Simulation summary

Formula	Symmetry	Case	Theory	Volume per atom [Å^3/atom]	experiment
Mg<sub>2</sub>SrS<sub>3</sub>	P-3m1	-	PET-OMAD-S (machine-learned potential)	20	-
NiSn	P6/mmm	-	PBEsol	17	NiSn (P63/mmc): volume = 18.18 Å³/atom (diffraction)
kesterite copper cadmium germanium selenide	-	-	r2SCANh	23	-
Be<sub>2</sub>Cd<sub>2</sub>SeTe<sub>3</sub>	Amm2	-	r2SCAN	27	-
Zr<sub>3</sub>SnO<sub>8</sub>	Immm	-	rigid-ion Morse (force field)	13	-
CdSbSe<sub>3</sub>	R-3	-	rVV10	29	-
HfTe	Pnma	-	HSE06	24	-
chalcopyrite AgTlSe2	I-42d	-1.5% biaxial strain in the (100) plane	PBEsol	28	unstrained AgTlSe2 (P-31m): volume = 28.01 Å³/atom (diffraction)